Calculated properties

compound; space group; theory; result; measured
Zn10MgY; Pmmm, #47; r²SCAN; "unscreened Drude plasma frequency ħω_p 5.32 eV; minimum unscreened ħω_p over polarizations 4.35 eV; ħω of the lowest plasmon 12.23 eV; plasmonic figure of merit −ε′/ε″ at 633 nm 0.16; solar absorptance of an opaque sample 33 %; fraction of daylight transmitted by a 10-nm-thick film 15 %"; -
Ti4TaNi5Sn5; R3m; r²SCAN; "unscreened Drude plasma frequency ħω_p 1.79 eV; minimum unscreened ħω_p over polarizations 1.24 eV; ħω of the lowest plasmon 15.77 eV; solar absorptance of an opaque sample 51 %; fraction of daylight transmitted by a 10-nm-thick film 16 %; width of the hyperbolic region 0.00 eV"; -
ZnPdLaCa; Amm2, #38; r²SCAN; "unscreened Drude plasma frequency ħω_p 3.27 eV; ħω of the lowest plasmon 11.01 eV; plasmonic figure of merit −ε′/ε″ at 633 nm 0.50; solar absorptance of an opaque sample 36 %; fraction of daylight transmitted by a 10-nm-thick film 37 %; width of the hyperbolic region 0.00 eV"; -
Ga3CuPt4Ca2; P-4m2, #115; r²SCAN; "unscreened Drude plasma frequency ħω_p 4.29 eV; minimum unscreened ħω_p over polarizations 4.21 eV; ħω of the lowest plasmon 13.40 eV; plasmonic figure of merit −ε′/ε″ at 633 nm 0.44; solar absorptance of an opaque sample 36 %; fraction of daylight transmitted by a 10-nm-thick film 28 %"; -
MnMgGe; P4/nmm, #129; r²SCAN; "unscreened Drude plasma frequency ħω_p 1.91 eV; minimum unscreened ħω_p over polarizations 1.74 eV; ħω of the lowest plasmon 15.76 eV; solar absorptance of an opaque sample 54 %; fraction of daylight transmitted by a 10-nm-thick film 21 %; width of the hyperbolic region 0.00 eV"; -
Zn4MnSc; F-43m, #216; r²SCAN; "unscreened Drude plasma frequency ħω_p 2.73 eV; ħω of the lowest plasmon 13.40 eV; plasmonic figure of merit −ε′/ε″ at 633 nm 0.45; solar absorptance of an opaque sample 38 %; fraction of daylight transmitted by a 10-nm-thick film 27 %; interband ε_2 averaged over 800–2500 nm 49"; -
Cu3Fe; P-6m2, #187; r²SCAN; "unscreened Drude plasma frequency ħω_p 7.05 eV; minimum unscreened ħω_p over polarizations 6.47 eV; ħω of the lowest plasmon 13.33 eV; plasmonic figure of merit −ε′/ε″ at 633 nm 0.51; solar absorptance of an opaque sample 30 %; fraction of daylight transmitted by a 10-nm-thick film 28 %"; -
YMgPd4Ga2; P4/mmm; r²SCAN; "unscreened Drude plasma frequency ħω_p 6.04 eV; minimum unscreened ħω_p over polarizations 5.67 eV; ħω of the lowest plasmon 12.80 eV; plasmonic figure of merit −ε′/ε″ at 633 nm 0.27; solar absorptance of an opaque sample 37 %; fraction of daylight transmitted by a 10-nm-thick film 40 %"; -
Zn7La2Ge; P-4m2, #115; r²SCAN; "unscreened Drude plasma frequency ħω_p 4.45 eV; minimum unscreened ħω_p over polarizations 3.43 eV; ħω of the lowest plasmon 13.01 eV; plasmonic figure of merit −ε′/ε″ at 633 nm 0.15; solar absorptance of an opaque sample 38 %; fraction of daylight transmitted by a 10-nm-thick film 22 %"; -
Ti2Mn3Ge; P63/mmc; r²SCAN; "unscreened Drude plasma frequency ħω_p 2.24 eV; ħω of the lowest plasmon 18.71 eV; plasmonic figure of merit −ε′/ε″ at 633 nm 0.01; solar absorptance of an opaque sample 42 %; fraction of daylight transmitted by a 10-nm-thick film 21 %; interband ε_2 averaged over 800–2500 nm 43"; -
Zn4CuSc5; P4/mmm, #123; r²SCAN; "unscreened Drude plasma frequency ħω_p 4.37 eV; minimum unscreened ħω_p over polarizations 3.90 eV; ħω of the lowest plasmon 13.33 eV; solar absorptance of an opaque sample 48 %; fraction of daylight transmitted by a 10-nm-thick film 32 %; width of the hyperbolic region 0.00 eV"; -
Sn2In3RuY3; P-62m, #189; r²SCAN; "unscreened Drude plasma frequency ħω_p 1.92 eV; minimum unscreened ħω_p over polarizations 1.86 eV; ħω of the lowest plasmon 13.37 eV; solar absorptance of an opaque sample 50 %; fraction of daylight transmitted by a 10-nm-thick film 22 %; width of the hyperbolic region 0.00 eV"; -
Ga7Y2; P-3m1, #164; r²SCAN; "unscreened Drude plasma frequency ħω_p 4.85 eV; minimum unscreened ħω_p over polarizations 4.11 eV; ħω of the lowest plasmon 14.17 eV; plasmonic figure of merit −ε′/ε″ at 633 nm 0.26; solar absorptance of an opaque sample 31 %; fraction of daylight transmitted by a 10-nm-thick film 14 %"; -
3R-niobium diselenide; R3m, #160; r²SCAN+rVV10; "unscreened Drude plasma frequency ħω_p 1.42 eV; minimum unscreened ħω_p over polarizations 1.00 eV; ħω of the lowest plasmon 20.66 eV; interband transition threshold 1.04 eV; solar absorptance of an opaque sample 66 %; fraction of daylight transmitted by a 10-nm-thick film 47 %"; NbSe2 (P63/mmc): plasma energy 1.21 eV (along c, conductivity sum rule to 8)
Zr2Ru5ZnB2; P4/mbm; r²SCAN; "unscreened Drude plasma frequency ħω_p 3.51 eV; minimum unscreened ħω_p over polarizations 2.91 eV; ħω of the lowest plasmon 14.58 eV; solar absorptance of an opaque sample 45 %; fraction of daylight transmitted by a 10-nm-thick film 24 %; width of the hyperbolic region 0.00 eV"; -
Ba3GaAlGe2; Imm2; r²SCAN; "unscreened Drude plasma frequency ħω_p 2.06 eV; minimum unscreened ħω_p over polarizations 0.64 eV; ħω of the lowest plasmon 0.62 eV; width of the transparent window on the high-energy side of the plasmon 0.00 eV; solar absorptance of an opaque sample 58 %; fraction of daylight transmitted by a 10-nm-thick film 31 %"; -
SnIn4BiSe8; R3m, #160; r²SCAN+rVV10; "unscreened Drude plasma frequency ħω_p 2.41 eV; minimum unscreened ħω_p over polarizations 2.18 eV; ħω of the lowest plasmon 14.78 eV; solar absorptance of an opaque sample 70 %; fraction of daylight transmitted by a 10-nm-thick film 59 %; width of the hyperbolic region 0.00 eV"; -
AgPd7As2; I4/mmm, #139; r²SCAN; "unscreened Drude plasma frequency ħω_p 4.36 eV; minimum unscreened ħω_p over polarizations 4.03 eV; plasmonic figure of merit −ε′/ε″ at 633 nm 0.24; solar absorptance of an opaque sample 37 %; fraction of daylight transmitted by a 10-nm-thick film 30 %; width of the hyperbolic region 0.00 eV"; -
AuPdLa; Cmcm, #63; r²SCAN; "unscreened Drude plasma frequency ħω_p 3.55 eV; minimum unscreened ħω_p over polarizations 3.33 eV; ħω of the lowest plasmon 10.89 eV; solar absorptance of an opaque sample 49 %; fraction of daylight transmitted by a 10-nm-thick film 34 %; width of the hyperbolic region 0.00 eV"; -
InY2; P63/mmc, #194; r²SCAN; "unscreened Drude plasma frequency ħω_p 2.65 eV; minimum unscreened ħω_p over polarizations 2.34 eV; ħω of the lowest plasmon 12.77 eV; solar absorptance of an opaque sample 50 %; fraction of daylight transmitted by a 10-nm-thick film 33 %; width of the hyperbolic region 0.00 eV"; -
NiMg4La; Pmma, #51; r²SCAN; "unscreened Drude plasma frequency ħω_p 3.39 eV; minimum unscreened ħω_p over polarizations 2.77 eV; ħω of the lowest plasmon 11.41 eV; plasmonic figure of merit −ε′/ε″ at 633 nm 0.57; solar absorptance of an opaque sample 35 %; fraction of daylight transmitted by a 10-nm-thick film 26 %"; -
TiZrAsP; P-6m2, #187; r²SCAN; "unscreened Drude plasma frequency ħω_p 2.56 eV; minimum unscreened ħω_p over polarizations 1.92 eV; ħω of the lowest plasmon 19.13 eV; solar absorptance of an opaque sample 47 %; fraction of daylight transmitted by a 10-nm-thick film 26 %; width of the hyperbolic region 0.00 eV"; -
Pd2SrGe; Pnma, #62; r²SCAN; "unscreened Drude plasma frequency ħω_p 3.45 eV; minimum unscreened ħω_p over polarizations 2.85 eV; ħω of the lowest plasmon 11.81 eV; solar absorptance of an opaque sample 48 %; fraction of daylight transmitted by a 10-nm-thick film 28 %; width of the hyperbolic region 0.00 eV"; -
Ru2Ge; Pnma, #62; r²SCAN; "unscreened Drude plasma frequency ħω_p 3.43 eV; minimum unscreened ħω_p over polarizations 2.68 eV; ħω of the lowest plasmon 23.37 eV; plasmonic figure of merit −ε′/ε″ at 633 nm 0.01; solar absorptance of an opaque sample 37 %; fraction of daylight transmitted by a 10-nm-thick film 14 %"; -